First-principles data

According to DFT-PBEsol, Hf3Si3N8 (P-6) has a shear modulus (Hill average) of 39.60 GPa, a Young's modulus (Hill average) of 109.7 GPa, an elastic constant C11 of 213.2 GPa, an elastic constant C12 of 154.1 GPa and an elastic constant C13 of 95.72 GPa.
When CdTe (F-43m) is measured, the shear modulus is 14.2 GPa. When CdTe (zincblende, F-43m) is measured, the Young's modulus is 37 GPa. At the MACE-MPA-0+D3(BJ) (machine-learned potential) level, hexagonal CdTe shows a shear modulus (Hill average) of 10.26 GPa, a Young's modulus (Hill average) of 28.24 GPa, an elastic constant C11 of 52.58 GPa, an elastic constant C12 of 35.34 GPa, an elastic constant C13 of 25.44 GPa and an elastic constant C33 of 65.14 GPa.
According to MACE-MPA-0 (machine-learned potential), La2VAlO6 (P4/mmm, tetragonal) has a shear modulus (Hill average) of 85.82 GPa, a Young's modulus (Hill average) of 222.7 GPa, an elastic constant C11 of 301.5 GPa, an elastic constant C12 of 130.2 GPa, an elastic constant C13 of 129.8 GPa and an elastic constant C33 of 270.4 GPa.
According to PET-OMAD-S (machine-learned potential), Ta4WTiC6 (P3m1, trigonal) has a shear modulus (Hill average) of 154.7 GPa, a Young's modulus (Hill average) of 396.0 GPa, an elastic constant C11 of 496.0 GPa, an elastic constant C12 of 177.1 GPa, an elastic constant C13 of 225.9 GPa and an elastic constant C33 of 446.3 GPa.
Experimentally, PbTiO3 (Pm-3m) has a C11 of 234 GPa (cubic paraelectric, 783 K) and a C44 of 62 GPa (cubic paraelectric, 783 K). Experimentally, PbTiO3 (P4mm) has a Young's modulus of 81 GPa (298 K). According to DFT-r2SCAN, cubic PbTiO3 has a shear modulus (Hill average) of 103.2 GPa, a Young's modulus (Hill average) of 262.7 GPa, an elastic constant C11 of 319.9 GPa, an elastic constant C12 of 129.2 GPa and an elastic constant C44 of 108.8 GPa.
According to PET-OMat-S (machine-learned potential), GaAl6Sb7 (I-4m2) has a shear modulus (Hill average) of 28.32 GPa, a Young's modulus (Hill average) of 71.17 GPa, an elastic constant C11 of 91.55 GPa, an elastic constant C12 of 19.06 GPa, an elastic constant C13 of 35.72 GPa and an elastic constant C33 of 74.56 GPa.
According to PET-OMat-S (machine-learned potential), Mn2SeTe (P-6m2, hexagonal) has a shear modulus (Hill average) of 20.97 GPa, a Young's modulus (Hill average) of 51.29 GPa, an elastic constant C11 of 58.05 GPa, an elastic constant C12 of 16.19 GPa, an elastic constant C13 of 17.50 GPa and an elastic constant C33 of 59.41 GPa.
As measured, Ti (P6/mmm) has a shear modulus of 60 GPa (polycrystal, resonant ultrasound) and a Young's modulus of 152 GPa (polycrystal, resonant ultrasound). As measured, Ti (P63/mmc) has a Poisson's ratio of 0.31 (polycrystal, 298 K), a longitudinal speed of sound of 6260 m/s (293 K) and a transverse speed of sound of 3.125 km/s (polycrystal, 295 K). At the PET-OMat-S (machine-learned potential) level, omega-Ti shows a shear modulus (Hill average) of 62.95 GPa, a Young's modulus (Hill average) of 157.6 GPa, an energy relative to the hcp structure of -5.52 meV/atom, a Poisson's ratio (Hill average) of 0.252, a longitudinal speed of sound in a polycrystal of 6.400 km/s and a transverse speed of sound in a polycrystal of 3.685 km/s.
At the MACE-MPA-0 (machine-learned potential) level, cubic CsPbF3 (Pm-3m, cubic) shows a shear modulus (Hill average) of 16.94 GPa, a Young's modulus (Hill average) of 44.27 GPa, an elastic constant C11 of 79.29 GPa, an elastic constant C12 of 17.67 GPa, an elastic constant C44 of 11.09 GPa and a Poisson's ratio (Hill average) of 0.307.
According to DFT-PBEsol, Mg3SSe2 (Imm2, orthorhombic) has a shear modulus (Hill average) of 16.07 GPa, a Young's modulus (Hill average) of 43.64 GPa, a Poisson's ratio (Hill average) of 0.358, a longitudinal speed of sound in a polycrystal of 4.985 km/s and a transverse speed of sound in a polycrystal of 2.344 km/s.
According to AM05, AuNiCd2Pb2 (F222) has a shear modulus (Hill average) of 20.56 GPa and a Young's modulus (Hill average) of 56.62 GPa.
At the DFT-PBEsol level, InGa2PSb2 (I-4m2, tetragonal) shows a shear modulus (Hill average) of 27.76 GPa, a Young's modulus (Hill average) of 71.27 GPa, an elastic constant C11 of 93.98 GPa, an elastic constant C12 of 28.94 GPa, an elastic constant C13 of 41.23 GPa and an elastic constant C33 of 83.80 GPa.
At the MACE-MPA-0 (machine-learned potential) level, Pb4SeSTe2 (P2/m) shows a shear modulus (Hill average) of 21.54 GPa, a Young's modulus (Hill average) of 55.10 GPa, a Poisson's ratio (Hill average) of 0.279, a longitudinal speed of sound in a polycrystal of 3.014 km/s, a transverse speed of sound in a polycrystal of 1.668 km/s and an elastic Debye temperature of 174.2 K.
At the MACE-MPA-0 (machine-learned potential) level, LaS (Fm-3m) (on the lattice of LaSe) shows a shear modulus (Hill average) of 27.99 GPa, a Young's modulus (Hill average) of 70.11 GPa, an elastic constant C11 of 107.9 GPa, an elastic constant C12 of 16.77 GPa, an elastic constant C44 of 19.98 GPa and a Poisson's ratio (Hill average) of 0.252.
As measured, SiO2 (P3121) has a transverse speed of sound of 4.09 km/s (295 K, Voigt-Reuss-Hill average of measured elastic constants). As measured, SiO2 (P3221) has a shear modulus of 44.1 GPa (single crystal, Hill average of measured single-crystal constants). As measured, SiO2 (amorphous) has a Young's modulus of 72.4 GPa (fiber) and a Debye temperature of 495 K (from elastic constants, low-temperature limit). As measured, SiO2 (amorphous, vitreous) has a Poisson's ratio of 0.17 (298 K). As measured, SiO2 (quartz, P3121) has a longitudinal speed of sound of 5970 m/s (mean over crystal orientations). At the SevenNet-0 (machine-learned potential) level, SiO2 (Pna2_1, orthorhombic) shows a shear modulus (Hill average) of 33.49 GPa, a Young's modulus (Hill average) of 64.30 GPa, a Poisson's ratio (Hill average) of -0.040, a longitudinal speed of sound in a polycrystal of 5.500 km/s, a transverse speed of sound in a polycrystal of 3.963 km/s and an elastic Debye temperature of 510.6 K.
According to PET-MAD-S 1.6 (machine-learned potential), Ga2Al2SbAs3 (R3m, rhombohedral) has a shear modulus (Hill average) of 37.54 GPa, a Young's modulus (Hill average) of 93.85 GPa, an elastic constant C11 of 117.9 GPa, an elastic constant C12 of 37.67 GPa, an elastic constant C13 of 30.68 GPa and an elastic constant C33 of 129.2 GPa.